Calculated properties

1. Heusler Co₂FeIn (space group Fm3̄m, cubic), +3% biaxial strain in the (001) plane: DFT-PBEsol volume 13.0 Å³/atom; vs measured: unstrained Co2FeIn (Fm-3m): volume = 11.67 Å³/atom (diffraction)
2. C15 Cu₂Mg, at 20 GPa: RPBE volume 12.9 Å³/atom; vs measured: Cu2Mg (Fd-3m) at ambient pressure: volume = 14.42 Å³/atom (diffraction)
3. Cu₂Li (space group P6/mmm, hexagonal): DFT-r2SCAN volume 12.4 Å³/atom
4. C₃Ge₂Si (space group P3m1, trigonal): DFT-PBEsol volume 11.6 Å³/atom
5. ordered In₀.₅Ga₁.₅O₃ (space group R3, rhombohedral): DFT (LDA) volume 10.1 Å³/atom
6. TiMo6 (space group Fmmm), -2.4% biaxial strain in the (010) plane: EAM (force field) volume 15.4 Å³/atom
7. Sc2In3BN6 (space group Cm): DFT-PBE volume 13.8 Å³/atom
8. Zr2Co21B6 (space group Fm-3m): DFT-PBE volume 10.2 Å³/atom; vs measured: volume = 10.26 Å³/atom (diffraction)
9. O1-nickel dioxide: DFT (LDA) volume 9.1 Å³/atom
10. ordered Cd₀.₅Zn₀.₅O (space group Cmmm, orthorhombic): DFT (LDA) volume 14.2 Å³/atom
11. trigonal cesium antimony chloride (space group P321, trigonal): SevenNet-0+D3(BJ) (machine-learned potential) volume 33.3 Å³/atom; vs measured: volume = 33.68 Å³/atom (diffraction)
12. GeSiO4 (space group C2): SevenNet-l3i5 (machine-learned potential) volume 16.3 Å³/atom
13. Co₆Ge₆Ta (space group P6/mmm, hexagonal), +1% uniaxial strain along [1-100]: MACE-MPA-0 (machine-learned potential) volume 13.1 Å³/atom
14. bcc nickel: PET-OMat-S (machine-learned potential) volume 10.8 Å³/atom; vs measured: Ni (Fm-3m): volume = 10.94 Å³/atom (293 K, diffraction)
15. N₄Ta₃W (space group P3̄m1, trigonal): PET-OMAD-S (machine-learned potential) volume 10.5 Å³/atom
16. CdZn3O4 (space group Cm), at 12 GPa: DFT-PBE volume 12.3 Å³/atom
17. Pb2SnNbO6 (space group P4/mmm), at 5 GPa: AM05 volume 13.4 Å³/atom
18. HfS₆Zr₂ (space group P3̄m1, trigonal): DFT-PBEsol volume 18.3 Å³/atom
19. AlAsGaSb (space group R3m, rhombohedral), +0.8% biaxial strain in the (0001) plane: DFT (LDA) volume 25.5 Å³/atom
20. CdHgSSe (space group P3m1, trigonal), +1.6% uniaxial strain along [0001]: MACE-MPA-0 (machine-learned potential) volume 28.8 Å³/atom
21. SnCdTe2 (space group R-3m): DFT-PBE volume 31.0 Å³/atom
22. HfTi3O8 (space group P-4m2): CHGNet 0.3.0 (machine-learned potential) volume 10.6 Å³/atom
23. Cu₂Pt (space group Immm, orthorhombic): DFT (LDA) volume 12.4 Å³/atom
24. chromium diselenide (space group P3̄m1, trigonal): DFT (LDA) volume 18.6 Å³/atom